Simulation summary

Within DFT (LDA), FeSi (P63/mmc, No. 194) (from an initial WZ structure) is found to have a calculated band-gap energy of 0.0 eV. Measurements on FeSi (P213) find a band gap of 0.06 eV (electrical transport).
Within DFT-r2SCAN, MgLi2GeS4 (I-42m, No. 121) (using the MgLi2SnS4 cell parameters) is found to have a calculated band-gap energy of 2.8 eV.
Within HSE12s, ScTl3C3 (P63/mmc, No. 194) is found to have a calculated band-gap energy of 0.0 eV.
Within DFT (LDA), K2NiF4-type Ca2GeO4 (+1.5% strain applied along the [110] axis) is found to have a calculated band-gap energy of 3.3 eV.
Within r2SCAN-L, Co2B (P63/mmc, No. 194) (using the Pt2B cell parameters) is found to have a calculated band-gap energy of 0.0 eV. Measurements on unstrained Co2B (I4/mcm) find a band gap of 0 eV (a metal, no gap).
Within DFT-HSE06, Nb3Ru2Mo2 (R-3m, No. 166) is found to have a calculated band-gap energy of 0.0 eV.
Within DFT-r2SCAN, La2GaAl2Sn (P-6m2) (P-6m2 order with 62% unlike pairs) is found to have a calculated band-gap energy of 0.0 eV.
Within TM, C2HgN2Se2 (C2/m, No. 12) is found to have a calculated band-gap energy of 2.0 eV.
Within DFT-HSE06, RbKLiP (P21/m, No. 11) is found to have a calculated band-gap energy of 1.6 eV.
Within DFT-HSE06, Ag3TlGa2S6 (I-4, No. 82) is found to have a calculated band-gap energy of 1.4 eV.
ScBiH2ClI3 (P3m1, No. 156) (using the YScH2ClI3 cell parameters) was studied in HSE06+D3, where its calculated band-gap energy equals 1.0 eV.
Within HSEsol, Rb2SrSn2S4 (C2/m, No. 12) (ε_biax = +2% in the (001) plane) is found to have a calculated band-gap energy of 1.3 eV.
SO3 (P21/c, No. 14) ((001) biaxial strain, ε∥ = +3%, ε⊥ = 0) was studied in HSE06+D3(BJ), where its calculated band-gap energy equals 7.4 eV.
Within DFT-r2SCAN, In4PbGe3Te4 (Pm, No. 6) is found to have a calculated band-gap energy of 0.0 eV.
Within HLE17, K3NaAu2As2 (Pm, No. 6) (under 2 GPa pressure) is found to have a calculated band-gap energy of 1.5 eV.
LiNbCoAl (P-43m, No. 215) was studied in sX-LDA, where its calculated band-gap energy equals 0.0 eV.
Within rSCAN, AuAgO2 (R-3m, No. 166) is found to have a calculated band-gap energy of 0.0 eV.
Within GW (G0W0@r2SCAN), La2PbI2 (R-3m) (-0.5% biaxial strain in the (001) plane) is found to have a calculated band-gap energy of 0.5 eV.
In4AlP3Sb2 (Imm2) (on the lattice of In4AlAs3Sb2) was studied in DFT-HSE06, where its calculated band-gap energy equals 0.4 eV.
C22H8S6 (P-1, No. 2) was studied in HISS, where its calculated band-gap energy equals 1.4 eV.
UCuP2 (I4/mmm, No. 139) ((001) biaxial strain, ε∥ = +4.5%, ε⊥ = 0) was studied in PBEsol+SOC (remark: doubtful), where its calculated band-gap energy equals 0.0 eV.
CoIn2 (Fm-3m, No. 225) (using the PdIn2 cell parameters) was studied in DFT-PBEsol, where its calculated band-gap energy equals 0.0 eV.
Y2PdZn (P4/mmm, No. 123) was studied in WC, where its calculated band-gap energy equals 0.0 eV.
Within vdW-DF2, In3Ga3PAs5 (R3) (-1% uniaxial strain along [0001]) is found to have a calculated band-gap energy of 0.0 eV.
Bi2Sb4O8BrCl (I4/mmm, No. 139) (using the In2Sb4O8BrCl cell parameters) was studied in DFT-HSE06, where its calculated band-gap energy equals 1.6 eV.
Within DFT-HSE06, Sc2O3 (Pbca, No. 61) (ε_biax = +1.2% in the (100) plane) is found to have a calculated band-gap energy of 5.7 eV. Measurements on unstrained Sc2O3 (bixbyite, Ia-3) find a band gap of 6.3 eV.
Within DFT-r2SCAN, Al6BSb7 (R3m, No. 160) is found to have a calculated band-gap energy of 0.0 eV.
La2Fe4AsPN2 (Amm2, No. 38) (spin polarization neglected) was studied in DFT-HSE06, where its calculated band-gap energy equals 0.0 eV.
Within DFT-HSE06, Hg6SSeTe4 (P3m1, No. 156) (using the Cd6SSeTe4 cell parameters) is found to have a calculated band-gap energy of 0.0 eV.
Zr2W3TiC6 (P4mm) was studied in DFT (LDA), where its calculated band-gap energy equals 0.0 eV.
Within DFT-r2SCAN, NbFe2Co8 (C2/m, No. 12) (+5.4% shear deformation between [010] and [100]) is found to have a calculated band-gap energy of 0.0 eV.
Within DFT-HSE06, Sr3LaTa2Fe2O12 (P1, No. 1) (spin polarization neglected) is found to have a calculated band-gap energy of 0.0 eV.